We ran DFT (PBEsol) on LiBiOSe [P4/nmm, #129] ((001) biaxial strain, ε = -1.5%) (remark: without LO-TO splitting) and found that its top zone-centre optical mode is 475 cm⁻¹.
When Ti2WNi [P4/mmm, #123] is calculated with r2SCAN meta-GGA (remark: without LO-TO splitting), the top zone-centre optical mode is 303 cm⁻¹.
We ran M08-HX on Sr3Sc2O5S [P4/mmm, #123] ((001) biaxial strain, ε_∥ = +2.25%, ε_⊥ = 0) and found that its computed band gap E_g is 6.56 eV.
We ran r2SCAN meta-GGA on Sn4SSeTe2 [R-3m] (at 6 GPa) and found that its unit-cell parameter a is 4.219 Å, its c lattice constant is 40.74 Å, its mass density is 6.672 g cm⁻³, its average nearest-neighbour interatomic distance is 2.927 Å, its minimum first-shell distance around S is 2.843 Å and its maximum distance from S to its first-shell neighbors is 2.843 Å.
When Cu2CdPbS4 [I-42m, #121] is calculated with DFT-LDA, the computed band gap E_g is 0.00 eV.
When TaRhCoZn [I-4m2] (at 5 GPa) is calculated with DFT (PBEsol), the lowest zone-centre optic mode frequency (negative when imaginary) is 148.6 cm⁻¹.
We ran r2SCAN+D3(BJ) on PtAgCu2 [I4/mmm, #139] and found that its N(E) within ~0.2 eV of E_F is 0.251 states/eV per atom, its average electron speed at the Fermi level is 9.505 10⁵ m/s, its isotropically averaged Drude plasma energy is 6.664 eV, its intraband plasma energy for polarisation parallel to the basal plane is 6.288 eV, its free-carrier plasma energy in the c direction is 7.359 eV and its direction-averaged ρλ is 10.75 10⁻¹⁶ Ω m².
We ran HSE06 hybrid DFT on NaYSeTe [R3m, #160] and found that its computed band gap E_g is 2.02 eV.
We ran evGW0@r2SCAN on CuInSTe [I212121] and found that its computed smallest valence-to-conduction band gap at the same k-point is 0.417 eV.
We ran HSE06@PBE on InB3N4 [P-43m, #215] and found that its computed smallest valence-to-conduction band gap at the same k-point is 4.696 eV.
When Sc2Mg [Cmcm, #63] is calculated with HSE06 hybrid DFT, the ΔE_f is -0.04 eV atom⁻¹.
We ran DFT (PBEsol) on CsRb2Ir3S6 [Cm, #8] and found that its ΔE_f is -0.74 eV atom⁻¹.
When InGaAlP3 [C2221, #20] is calculated with r2SCAN meta-GGA, the volume per atom is 22.0 Å3/atom.
We ran DFT-LDA on HgZn2S3 [R3m] (remark: doubtful: it includes the strain energy of another functional's geometry) and found that its ΔE_f is -0.63 eV atom⁻¹.
We ran HSE06 hybrid DFT on cadmium aluminum selenide [Cccm, #66] and found that its computed smallest valence-to-conduction band gap at the same k-point is 1.277 eV. When CdAl2Se4 (I-4) is measured, the band gap is 2.95 eV (single crystal, 295 K, transmittance and reflectance).
We ran r2SCAN meta-GGA on Ta5Co [P4/mmm, #123] and found that its volume per atom is 16.7 Å3/atom.
We ran DFT (PBEsol) on SiCO2Cl [C2/m, #12] and found that its ΔE_f is -1.02 eV atom⁻¹.
When silver(I) oxide [Cmcm, #63] is calculated with r2SCAN meta-GGA, the volume per atom is 15.7 Å3/atom. In experiments on Ag2O (Pn-3m), the volume is 17.50 Å³/atom (diffraction).
When TaIrRhAl [I-4m2] is calculated with r2SCAN meta-GGA, the unit-cell parameter a is 4.053 Å, the c lattice constant is 7.232 Å, the mass density is 14.06 g cm⁻³ and the average nearest-neighbour interatomic distance is 2.716 Å.
We ran DFT-LDA on AgInSn [I4mm, #107] (remark: doubtful) and found that its N(E) within ~0.2 eV of E_F is 0.471 states/eV per atom and its average electron speed at the Fermi level is 10.20 10⁵ m/s.
When Ba2SnS3 [P-3m1, #164] is calculated with mBJ, the hole effective mass (harmonic mean over directions) is 1.716 m_0.
When RbMgTlF4 [I4mm] is calculated with r2SCAN meta-GGA, the volume per atom is 16.3 Å3/atom.
We ran HLE17 on Sn3S5Se [P31m, #157] ((0001) biaxial strain, ε = +1.5%) and found that its computed band gap E_g is 1.51 eV.
When K4SnPbSe2Te2 [Pm] is calculated with r2SCAN meta-GGA, the lowest zone-centre optic mode frequency (negative when imaginary) is 36.09 cm⁻¹, the ε_∞ (isotropic average) is 5.295 and the directionally averaged long-wavelength refractive index is 2.301.
We ran HISS on La3CoSb [Pm-3m] (remark: without LO-TO splitting) and found that its top zone-centre optical mode is 128 cm⁻¹.
We ran DFT (PBEsol) on ZrAgSn [F-43m, #216] and found that its bulk modulus B_0 is 106 GPa.
We ran r2SCAN meta-GGA on MoTeS4 [P2/m, #10] (remark: doubtful: it includes the strain energy of another functional's geometry) and found that its ΔE_f is -0.30 eV atom⁻¹.
We ran mBEEF on FePtSi2 [P4/mmm] and found that its volume per atom is 12.3 Å3/atom.
We ran DFT (PBEsol) on MgHfN2 [R-3m, #166] (at a pressure of 2.5 GPa) (remark: without LO-TO splitting) and found that its top zone-centre optical mode is 655 cm⁻¹.
When InAl5Sb6 [P3m1, #156] is calculated with DFT (PBEsol), the ΔE_f is -0.10 eV atom⁻¹.
We ran r2SCAN meta-GGA on RbKNa2Se2 [P4mm, #99] and found that its static relative permittivity is 8.1.
When Sc2MnOs2Sn [P-3m1, #164] is calculated with DFT (PBEsol), the magnetization M is 0.48 μ_B/atom.